DFT results

zirconium aluminum carbide (Zr4AlC2) in Cmcm, orthorhombic was studied in DFT (r2SCAN), where its share of the positive part of the expansion at 300 K that modes with a negative Grüneisen parameter cancel, by r2SCAN equals 0.00 % and its mean linear thermal expansion at 300 K in the full quasi-harmonic approximation by r2SCAN equals 6.4 10⁻⁶/K.

Within hybrid DFT (HSE06), CaTi2SnO6 in Amm2 is found to have a calculated band gap of 2.99 eV.

potassium sulphite in P-3m1, trigonal was studied in phonons at Γ and the response to a field (r²SCAN), where its static permittivity, as AMSET was given it equals 6.9 and its polar phonon's effective energy equals 30 meV.

Sc3PS2 in Immm was studied in phonons alone in r²SCAN, at 300 K, where its mean free path of electrons at 300 K equals 6.94 nm and its phonon-limited resistivity at 300 K in r2SCAN, with any correction for spin-orbit coupling equals 18.79 μΩ cm.

Within r²SCAN+rVV10, BaAl2Sb2O7 in R32, rhombohedral is found to have a density of 4.46 g/cm³, an energy above competing phases of 28 meV/atom and a cohesive energy of 5.51 eV/atom.

Within AMSET without the carriers' screening of phonons (r²SCAN's bands fitted to HSE06's, with spin-orbit coupling), SnP2Se6 in R3 is found to have a mobility of holes at 900 K by AMSET of 2 cm²/(V s), a peak power factor with holes at 900 K by AMSET of 6.3 μW/(cm K²), a Seebeck coefficient with 10¹⁹ holes per cm³ at 900 K by AMSET of 549 μV/K, a peak figure of merit with holes at 900 K for an assumed lattice of 0.49, a mobility of holes at 900 K by AMSET along the second-best axis of 4 cm²/(V s) and a rate at which polar phonons scatter holes in the pure crystal at 900 K of 352.0 per ps.

Within DFT (r2SCAN), the (10-12) surface plane of titanium vanadium germanide (Ti3V2Ge3) in P6_3/mcm, hexagonal is found to have a surface energy of 2.03 J/m2.

Within DFT (r2SCAN), the (331) surface plane of YZr2Sn intermetallic in Fm-3m, cubic is found to have a surface energy of 0.85 J/m2.

Within DFT (r2SCAN), strontium ruthenium niobium oxide (Sr2RuNbO6) in I4/m, tetragonal is found to have a density of 6.15 g/cm³, an energy above competing phases of 7 meV/atom, a cohesive energy of 6.01 eV/atom and a states at Fermi level of 0.33 per eV per atom.

Within DFT (r2SCAN), Y4As3S in I4/mmm is found to have a phonon-limited resistivity at 300 K along the best direction in r2SCAN of 17.94 μΩ cm, a ratio of the highest to the lowest resistivity by direction in r2SCAN of 1.06, a phonon-limited resistivity at 77 K by Ziman's formula in r2SCAN of 2.38 μΩ cm, a rise of the phonon-limited resistivity with temperature at 300 K in r2SCAN of 0.371 % per K, a Drude lifetime of the electrons at 300 K in r2SCAN of 18.6 fs and a plasma energy in r2SCAN of 3.79 eV.

silver tin telluride (AgSn2Te3) in Immm, orthorhombic was studied in Boltzmann equation in r²SCAN+rVV10, where its mean width of the phonons, as a share of their frequency, at 300 K by the Boltzmann equation in r2SCAN equals 8.30 %.

Within r²SCAN, at 300 K with vibrations, Zr2TcCo intermetallic in Fm-3m, cubic is found to have a volume at 300 K with vibrations by r2SCAN of 17.20 Å³ per atom.

SrRhTeO6 in P312, trigonal was studied in hybrid DFT (HSE06) (remark: the magnetic order is undecided), where its magnetic moment equals 0.11 μB/atom.

Within DFT (r2SCAN), strontium indate in Pnma, orthorhombic is found to have a static dielectric constant of 13.3. When it is measured, the static permittivity is 12.3 (polycrystal, 96.5% dense, microwave dielectric measurement).

Within Boltzmann equation in r²SCAN, tricalcium uranate in R-3, rhombohedral is found to have a share of the lattice thermal conductivity that is tunnelling between modes at 300 K by the Boltzmann equation in r2SCAN of 6.80 %, a ratio of the best direction's lattice thermal conductivity to the worst's at 300 K by the Boltzmann equation in r2SCAN of 1.05, a lattice thermal conductivity in its worst direction at 300 K by the Boltzmann equation in r2SCAN of 6.03 W/(m K), a mean width of the phonons, as a share of their frequency, in r2SCAN at 300 K of 1.6 % and a mean lattice thermal conductivity at 300 K by the Boltzmann equation in r2SCAN of 6.22 W/(m K).

disodium tellurate in P2_1/c, monoclinic was studied in G0W0@r²SCAN, before the exciton, where its calculated band gap by G0W0, before the exciton equals 5.12 eV.

Within DFT (r2SCAN), lanthanum iron germanide (LaFeGe3) in I4mm, tetragonal is found to have a formation energy of -0.45 eV/atom.

Within DFT (PBEsol), Ti2CdC in P63/mmc (wavelength: 555, thickness: 200) is found to have a least plasma energy over polarisations of 2.16 eV, a ratio of the second-greatest to the greatest of the three principal plasma energies of 1, a reflectance at 555 nm of 41 %, a plasmonic quality −ε1/ε2 at 555 nm of 0.00, a lightness L* of 71 and a redness a* of -1.

Within hybrid DFT (HSE06), lead titanium oxide (Pb3TiO5) in P2_1, monoclinic is found to have a volume of 18.9 Å³/atom.

CaHfO3 in R3c was studied in hybrid DFT (HSE06), where its calculated band gap equals 6.40 eV.

EuGe2-type CaSi2 in P-3m1 was studied in DFT (r2SCAN), where its magnetic moment equals 0.00 μB/atom.

InSiS3 in P-31m, trigonal was studied in r²SCAN+rVV10, where its volume equals 21.9 Å³/atom.

Within Boltzmann equation in the hybrid HSE06, Hf4CuN2 in Cmcm is found to have a share of the lattice thermal conductivity that is tunnelling between modes at 300 K by the Boltzmann equation in HSE06 of 0.73 % and a mean width of the phonons, as a share of their frequency, at 300 K by the Boltzmann equation in HSE06 of 0.27 %.

Within hybrid DFT (HSE06), K6CdTe4 in P63mc is found to have a calculated band gap of 2.38 eV. As measured, it has a band gap of 2.51 eV (powder, optical).